PBEsol predicts that MgZnO<sub>2</sub> (R3m, no. 160) has an electron effective mass of 0.24 m₀.
PBEsol predicts that YRu<sub>2</sub>Si<sub>2</sub> (I4/mmm, no. 139) has an elastic stiffness coefficient c<sub>33</sub> of 242.4 GPa, an elastic stiffness coefficient c<sub>44</sub> of 75.69 GPa, a Poisson's ratio ν<sub>H</sub> in the Hill approximation of 0.283, a polycrystalline longitudinal elastic wave velocity v<sub>l</sub> of 6.224 km/s, a S-wave velocity of the polycrystalline material of 3.422 km/s and a Debye temperature from elastic constants of 448.2 K.
PBEsol predicts that CaAl<sub>2</sub>Ga<sub>2</sub> (P-3m1, no. 164) has a V/N of 21.9 Å³/atom. In experiments on CaAl2Ga2 (I4/mmm), the volume is 20.16 Å³/atom (diffraction).
PBEsol gives 4H-Ge (started as P63/mmc) a ρ<sub>calc</sub> of 5.295 g cm⁻³, an average nearest-neighbor distance of 2.451 Å, a unit-cell parameter a of 4.004 Å, a unit-cell edge length c of 13.13 Å and a shortest interatomic distance involving Ge of 2.448 Å. Experiment gives it a = 3.99, c = 13.107 Å (4-layer polytype, powder X-ray diffraction refinement). Experiment gives Ge (diamond cubic, Fd-3m) a density of 5.35 g/cm³ (given as specific gravity).
MACE-MPA-0 (machine-learned potential) gives Ti2CGe MAX phase (P63/mmc) (at 9 GPa) a V/N of 12.7 Å³/atom.
PET-OMat-S (machine-learned potential) predicts that Ti2VCN2 (P3m1) has a shear modulus (VRH average) of 156.1 GPa, an isotropic Young's modulus in the Voigt–Reuss–Hill (VRH) scheme of 391.6 GPa, an elastic stiffness coefficient c<sub>11</sub> of 473.8 GPa, an elastic stiffness coefficient c<sub>12</sub> of 157.7 GPa, an elastic stiffness coefficient c<sub>13</sub> of 172.3 GPa and an elastic stiffness coefficient c<sub>33</sub> of 440.0 GPa.
MS2 gives AuAl<sub>3</sub> (P6<sub>3</sub>/mmc, no. 194) an average DOS within approximately ±0.2 eV of the Fermi level of 0.441 states/eV per atom.
revPBE gives Al (Fm-3m, no. 225) an average DOS within approximately ±0.2 eV of the Fermi level of 0.384 states/eV per atom, a mean Fermi velocity ⟨v<sub>F</sub>⟩ of 14.93 10⁵ m/s, a ħω_p (directional average) of 12.32 eV and an orientation-averaged ρλ product of 5.214 10⁻¹⁶ Ω m². When Al (Fm-3m) is measured, the plasma energy is 14.76 eV (Drude fit to measurements, epsilon infinity taken as 1) and the product of resistivity and mean free path is 7.6 10⁻¹⁶ Ω m² (single crystal, by Fuchs' model, residual resistivity against thickness).
r²SCAN predicts that SbIn (Pm-3m, no. 221) (on the lattice of RhIn) has an average DOS within approximately ±0.2 eV of the Fermi level of 0.377 states/eV per atom, a mean Fermi velocity ⟨v<sub>F</sub>⟩ of 17.19 10⁵ m/s, a ħω_p (directional average) of 14.81 eV and an orientation-averaged ρλ product of 4.362 10⁻¹⁶ Ω m².
PET-OMAD-S (machine-learned potential) predicts that InBN2 (P-4m2) (-0.5% biaxial strain in the (001) plane) has an energy difference ΔE with respect to the unstrained lattice of 0.568 meV/atom and an average of the two in-plane principal stresses (tension taken as positive) of -1.846 GPa.
PET-OMAD-S (machine-learned potential) gives Ir<sub>3</sub>Rh (Pm-3m, no. 221) a shear modulus (VRH average) of 238.3 GPa, an isotropic Young's modulus in the Voigt–Reuss–Hill (VRH) scheme of 587.7 GPa, a highest zone-center phonon frequency of the computed cell of 212.9 cm^-1, an enthalpy of mixing ΔH<sub>mix</sub> with respect to pure Fm-3m iridium and Fm-3m rhodium of -8.277 meV/atom, a Poisson's ratio ν<sub>H</sub> in the Hill approximation of 0.233 and a polycrystalline longitudinal elastic wave velocity v<sub>l</sub> of 5.810 km/s.
PBEsol+SOC gives rutile SnO2 (P42/mnm) (-1% biaxial strain in the (001) plane) a calculated band-gap energy of 1.00 eV. Experiment gives unstrained SnO2 (P42/mnm) a band gap of 3.6 eV (300 K, optical).
PBEsol gives LaCu<sub>2</sub> (P6/mmm, no. 191) (at 10 GPa) a volume change of -10.58 %.
EAM (force field) gives C11b TaNi<sub>2</sub> (remark: doubtful: it relaxed to a cell whose proportions differ from the given one's by over 8%) a V/N of 12.7 Å³/atom. As measured, TaNi2 (I4/mmm) has a volume of 13.23 Å³/atom (diffraction).
HSE06@PBE gives GaBP<sub>2</sub> (P3m1, no. 156) (at 6 GPa) a calculated E<sub>g</sub> (direct) of 1.960 eV.
PBEsol on HSE06 bands + SOC gives MgZn<sub>2</sub>O<sub>3</sub> (I-4m2, no. 119) a directionally averaged electron mobility at 300 K of 211.3 cm²/Vs, an electron mobility perpendicular to the c axis at 300 K of 210.2 cm²/Vs, a c-axis electron mobility μ<sub>n</sub> (300 K) of 213.5 cm²/Vs, a μ<sub>n</sub> (∥ stress, 300 K) of 213.5 cm²/Vs and a μ<sub>n</sub> (⊥ stress, avg., 300 K) of 210.2 cm²/Vs.